Computed values

BaWN3 in #12 / r2SCAN / elastic constant C44 62.4 GPa / elastic constant C55 43.2 GPa / elastic constant C66 40.7 GPa / elastic constant C15 -12.8 GPa / elastic constant C25 2.3 GPa / elastic constant C35 -1.8 GPa
CoGe2 in #64 / r2SCAN / elastic constant C44 80.2 GPa / elastic constant C55 71.8 GPa / elastic constant C66 73.0 GPa
CsCl-type LiAu in #221 / r2SCAN / ε_2^inter(3 eV) 5.1 / ε_2^inter(5 eV) 3.0
NaP5 in #62 / r2SCAN shifted to the HSE06 gap / calculated absorption threshold measured from the band-gap energy 0.22 eV / direct absorption onset at α = 10 μm⁻¹ 2.68 eV / direct absorption coefficient at 589 nm 0.11 per μm / η_max of an ideal 0.5 μm thick solar cell (direct transitions only) 16.2 %
Nb14WSb in #65 / r2SCAN / plasma energy 4.69 eV / √⟨v_F²⟩ 3.88 ×10⁵ m/s / ρ_0 × λ 9.42 ×10⁻¹⁶ Ω m² / smallest principal plasma frequency 3.57 eV / maximum plasma frequency 5.85 eV / electrical resistivity times electron mean free path (ρ·λ) for transport along the best axis 6.04 ×10⁻¹⁶ Ω m²
monoclinic FeNbO4 in #13 / r2SCAN+U / cell volume per atom 11 Å³ per atom; vs observed: volume 10.82 Å³/atom (diffraction)
AuSbTe in P3m1 / r2SCAN+rVV10 / N(E_F) 0.37 per eV per atom
AlV3O6 in #5 / HSE06 / calculated VBM–CBM gap 1.4 eV